Simulation summary

1. RbGaGeBr2Cl4 (C2): MACE-MPA-0 (machine-learned potential) maximum zone-centre vibrational frequency of the computational cell 261.9 1/cm
2. Mn2FeSi (F-43m): PBEsol+SOC (remark: not the ground state; doubtful) density of states within about 0.2 eV of the Fermi energy 0.462 states/eV per atom, largest local magnetic moment (spin contribution) 2.648 Bohr magnetons, largest single-atom μ_orb (magnitude) 0.014 Bohr magnetons
3. BaAg2MoS4 (I222): PBEsol+DMFT (remark: not the ground state) largest lasting magnetic moment of any d shell in the paramagnetic regime 1.628 Bohr magnetons, highest instantaneous on-site magnetic moment of the d electrons 2.181 Bohr magnetons
4. cobalt(II) oxide (P42/mmc), on the lattice of CrO: DFT-PBEsol lowest optical-branch frequency at the BZ center (negative for an imaginary mode) 147.8 1/cm
5. ScInN2 (P3m1), -4.5% uniaxial strain along [1-100]: DFT-r2SCAN average transverse strain 1.694 %
6. In5NP2As2 (R3m), at 1 GPa: DFT-PBEsol (remark: without LO-TO splitting) ω_max(Γ) 500 1/cm
7. InGa5PAs5 (P3m1): mBEEF computed band gap 0.5 eV
8. Co2NiGe2 (R3m): r²SCAN+rVV10 density of states within about 0.2 eV of the Fermi energy 0.490 states/eV per atom
9. CaFeCoP2 (I-4m2): DFT-PBEsol theoretical density 5.295 g/cm3, average nearest-neighbor distance ⟨dNN⟩ 2.344 Å, lattice parameter along the a axis 3.748 Å, c-axis length 9.679 Å, average Ca-site bond length (20 nearest neighbors) 3.132 Å
10. m-lanthanum niobate, +1.6% uniaxial strain along [001], other dimensions held: WC strain energy per atom 2.456 meV/atom, stress along the uniaxial loading direction (positive for tension) 3.536 GPa
11. PbMg3Se2Te2 (Amm2): DFT-r2SCAN computed band gap 2.1 eV
12. ZrAgInSn (Pmmm): vdW-DF-cx ΔHf -0.3 eV atom⁻¹
13. V4WRu (P4/mmm): HSE12s computed band gap 0.0 eV
14. BaAg2Sn2 (I4/mmm), -0.75% biaxial strain in the (100) plane: DFT-r2SCAN cell volume per atom 27 Å³ per atom; vs measured: unstrained BaAg2Sn2 (I4/mmm): volume = 26.26 Å³/atom (diffraction)
15. Cu2Ga2STe3 (C2): PET-MAD-S 1.6 (machine-learned potential) cell volume per atom 25 Å³ per atom
16. GaAl5N5P (R3): DFT (LDA) effective mass of electrons 0.27 m_0
17. Pt2CuLi (Pmmm): DFT-r2SCAN bulk resistivity at room temperature 12 μΩ-cm
18. LuAl2Si2 (P-3m1), -1.6% biaxial strain in the (0001) plane: mBEEF cell volume per atom 19 Å³ per atom
19. lithium azide (R-3m): DFT-PBEsol (remark: doubtful: the cell is unstable against strain in DFT) C11 56.81 GPa, C12 19.19 GPa, C13 17.27 GPa, C33 163.7 GPa, C44 -15.27 GPa
20. AlInB2PAs3 (Cm): MACE-MPA-0+D3(BJ) (machine-learned potential) incompressibility 79 GPa
21. CsHg2InSe4 (I222): vdW-DF3-opt2 computed band gap 1.2 eV
22. Pt2Ni2CuRu3 (Fmmm), -2% biaxial strain in the (001) plane: DFT-HSE06 computed band gap 0.0 eV
23. MgB2GeN4 (I-42m), at 4 GPa: DFT-r2SCAN relative volume variation -1.541 %
24. Hf4AgC2S (P-6m2): DFT-r2SCAN density of states within about 0.2 eV of the Fermi energy 0.485 states/eV per atom